DFT results

With hybrid DFT (HSE06), we obtain for Y2Se3 (yttrium sesquiselenide) in Fddd (remark: without LO-TO splitting) a highest zone-center phonon of 231 cm⁻¹. With DFT (PBEsol), we obtain for MgCd6Se6Te in R3m (remark: without LO-TO splitting) a highest zone-center phonon of 311 cm⁻¹. Calculations on WC-type niobium mononitride (-3% uniaxial strain along [11-20]) with AM05 (remark: without LO-TO splitting) yield a highest zone-center phonon of 560 cm⁻¹. Calculations on ordered MgS0.2Se0.8 in Immm (+2.4% uniaxial strain along [010]) with DFT (PBEsol) (remark: without LO-TO splitting) yield a highest zone-center phonon of 319 cm⁻¹. With DFT (PBEsol), we obtain for ordered Al0.25Ga0.75Se in C2 (remark: without LO-TO splitting) a highest zone-center phonon of 375 cm⁻¹. Calculations on CaLa2SbN in P4/mmm with PET-MAD-S 1.6 (machine-learned potential) (remark: without LO-TO splitting) yield a highest zone-center phonon of 337 cm⁻¹. In the lab, MgGeO3 (R-3) shows a highest zone-centre phonon of 719 cm⁻¹ (powder, 293 K, Raman spectroscopy). With PET-MAD-S 1.6 (machine-learned potential), we obtain for MgGeO3 in C2/m (remark: without LO-TO splitting) a highest zone-center phonon of 846 cm⁻¹. Calculations on CuGa3P2S2 in P-4m2 with DFT (r2SCAN) (remark: without LO-TO splitting) yield a highest zone-center phonon of 391 cm⁻¹. Calculations on PbHg3Te4 in P-43m with SG4 (remark: without LO-TO splitting) yield a highest zone-center phonon of 121 cm⁻¹. With DFT (r2SCAN), we obtain for TaMoVCrC2 in P4mm (remark: without LO-TO splitting) a highest zone-center phonon of 704 cm⁻¹. Calculations on HfZrMoCo in P4mm (on the lattice of HfZrMoRh) with DFT (r2SCAN) (remark: without LO-TO splitting) yield a highest zone-center phonon of 205 cm⁻¹. Calculations on hexagonal InFeO3 in P63/mmc (at 6 GPa) with DFT (r2SCAN) (remark: not the ground state; without LO-TO splitting) yield a highest zone-center phonon of 675 cm⁻¹. Calculations on Cd4Hg2S3TeSe2 in Cm (-3.6% biaxial strain in the (001) plane) with DFT (PBEsol) (remark: without LO-TO splitting) yield a highest zone-center phonon of 300 cm⁻¹. With DFT (PBEsol), we obtain for GaAlAsSb in Pmm2 (remark: without LO-TO splitting) a highest zone-center phonon of 343 cm⁻¹. With DFT (PBEsol), we obtain for CaMgO2 (calcium magnesium oxide) in P4/nmm (remark: without LO-TO splitting) a highest zone-center phonon of 676 cm⁻¹. With hybrid DFT (HSE06), we obtain for NaAlO2 in I-42d (on the lattice of NaGaO2) (remark: without LO-TO splitting) a highest zone-center phonon of 791 cm⁻¹.